Calculated properties

CuZnCd2Mg2O6 (Cm, #8) was studied in PBEsol, where its volume equals 13.1 Å³/atom. Within r2SCAN, VNbC (P3m1, #156) is found to have a volume of 12.5 Å³/atom. In2Rb2Br3F3 (R3m, #160) was studied in PBEsol, where its volume equals 27.0 Å³/atom. Experiment gives TeI (P-1) a volume of 38.41 Å³/atom (diffraction). α-TeI was studied in PBE+D3(BJ), where its volume equals 37.5 Å³/atom. Within SevenNet-0 (machine-learned potential), Sn3Si4Ge (R3) is found to have a volume of 24.1 Å³/atom. In the lab, NiCsCl3 (P63/mmc) shows a volume of 25.93 Å³/atom (100 K, diffraction). Within r2SCAN, NiCsCl3 (P63/mmc, #194) is found to have a volume of 26.9 Å³/atom. ordered InAs0.75P0.25 (P-43m, #215) was studied in LAK, where its volume equals 29.1 Å³/atom. luzonite-type In0.25Ga0.75N was studied in PET-MAD-S 1.6 (machine-learned potential), where its volume equals 12.4 Å³/atom.